When spinel CdAl2S4 [Fd-3m] is calculated with PBEsol, the Hill-averaged shear modulus GH is 34.74 GPa, the Hill Young's modulus EH is 91.96 GPa, the C11 is 110.7 GPa, the C12 is 74.92 GPa and the C44 is 54.04 GPa.
When tantalum chromium nitride (Ta3Cr3N4) [P4mm] is calculated with PET-OMat-S (machine-learned potential), the Hill-averaged shear modulus GH is 138.7 GPa, the Hill Young's modulus EH is 357.6 GPa, the C11 is 509.2 GPa, the C12 is 249.3 GPa, the C13 is 146.6 GPa and the C33 is 464.3 GPa.
We ran PBEsol on ZrSiO4 (zirconium(IV) silicate) [F-43m] and found that its Hill-averaged shear modulus GH is 20.32 GPa, its Hill Young's modulus EH is 57.35 GPa, its C11 is 125.5 GPa, its C12 is 98.83 GPa and its C44 is 26.98 GPa. When ZrSiO4 (phase not stated) is measured, the shear modulus is 109 GPa (isotropic average). When ZrSiO4 (zircon, I41/amd) is measured, the Young's modulus is 165 GPa (ceramic, 298 K).
When CdFe2O4 (cadmium iron oxide) [I41/amd] is calculated with PET-OMat-S (machine-learned potential) (remark: doubtful), the Hill-averaged shear modulus GH is 47.99 GPa, the Hill Young's modulus EH is 130.0 GPa, the Poisson's ratio νH in the Hill approximation is 0.354, the polycrystalline P-wave velocity is 6.186 km/s, the isotropic aggregate VS is 2.940 km/s and the elastic-constant Debye temperature TD is 426.4 K.
We ran Stillinger-Weber (force field) on Zn2SSe [P3m1] and found that its Hill-averaged shear modulus GH is 34.32 GPa, its Hill Young's modulus EH is 90.57 GPa, its C11 is 122.3 GPa, its C12 is 61.29 GPa, its C13 is 59.56 GPa and its C33 is 150.2 GPa.
We ran PET-OMat-S (machine-learned potential) on Co2Pt2GeSi3 [Pm] and found that its Hill-averaged shear modulus GH is 74.38 GPa, its Hill Young's modulus EH is 194.9 GPa, its Poisson's ratio νH in the Hill approximation is 0.310, its polycrystalline P-wave velocity is 5.211 km/s, its isotropic aggregate VS is 2.732 km/s and its elastic-constant Debye temperature TD is 378.8 K.
We ran PET-OMAD-S (machine-learned potential) on sodium mercury scandium telluride (NaHgSc2Te4) [P4/mmm] and found that its Hill-averaged shear modulus GH is 22.51 GPa, its Hill Young's modulus EH is 59.41 GPa, its C11 is 110.2 GPa, its C12 is 19.86 GPa, its C13 is 31.23 GPa and its C33 is 110.0 GPa.
We ran PET-OMat-S (machine-learned potential) on platinum nickel silicide (PtNiSi) [P63/mmc] and found that its Hill-averaged shear modulus GH is 48.47 GPa, its Hill Young's modulus EH is 134.6 GPa, its C11 is 302.4 GPa, its C12 is 197.5 GPa, its C13 is 184.6 GPa and its C33 is 187.5 GPa.
We ran EAM (force field) on PtAg3 intermetallic [Pnnm] and found that its Hill-averaged shear modulus GH is 43.92 GPa and its Hill Young's modulus EH is 119.1 GPa.
We ran MACE-MPA-0 (machine-learned potential) on cadmium manganese zinc selenide (CdMn2ZnSe4) [Pm] (remark: not the ground state) and found that its Hill-averaged shear modulus GH is 14.96 GPa and its Hill Young's modulus EH is 40.40 GPa.
When cesium mercury antimonide (CsHgSb) [P63/mmc] is calculated with LDA, the Hill-averaged shear modulus GH is 14.22 GPa, the Hill Young's modulus EH is 36.37 GPa, the C11 is 65.72 GPa, the C12 is 34.96 GPa, the C13 is 10.48 GPa and the C33 is 31.30 GPa.
When NbP (niobium monophosphide) [I41md] is calculated with r2SCAN, the Hill-averaged shear modulus GH is 113.5 GPa, the Hill Young's modulus EH is 285.1 GPa, the C11 is 342.5 GPa, the C12 is 152.1 GPa, the C13 is 126.3 GPa and the C33 is 277.5 GPa. Experimentally, it has a C11 of 350 GPa (tetragonal non-centrosymmetric, single crystal, 77 K, ultrasound pulse-echo) and a C33 of 270 GPa (tetragonal non-centrosymmetric, single crystal, 77 K, ultrasound pulse-echo).
We ran PBEsol on SiGe [Imm2] and found that its Hill-averaged shear modulus GH is 55.81 GPa and its Hill Young's modulus EH is 136.4 GPa.
When FeCo2Ni intermetallic [Pmm2] is calculated with MEAM (force field), the Hill-averaged shear modulus GH is 80.78 GPa, the Hill Young's modulus EH is 214.3 GPa, the Poisson's ratio νH in the Hill approximation is 0.326, the polycrystalline P-wave velocity is 6.043 km/s, the isotropic aggregate VS is 3.069 km/s and the elastic-constant Debye temperature TD is 457.1 K.
When Zr2Nb3C2N3 [R3m] is calculated with PET-OMat-S (machine-learned potential), the Hill-averaged shear modulus GH is 139.4 GPa, the Hill Young's modulus EH is 353.5 GPa, the C11 is 429.8 GPa, the C12 is 151.5 GPa, the C13 is 180.0 GPa and the C33 is 402.5 GPa.
We ran SevenNet-0 (machine-learned potential) on magnesium zinc oxide (Mg3ZnO4) [P2/m] and found that its Hill-averaged shear modulus GH is 82.43 GPa, its Hill Young's modulus EH is 208.5 GPa, its Poisson's ratio νH in the Hill approximation is 0.265, its polycrystalline P-wave velocity is 7.744 km/s, its isotropic aggregate VS is 4.381 km/s and its elastic-constant Debye temperature TD is 678.4 K.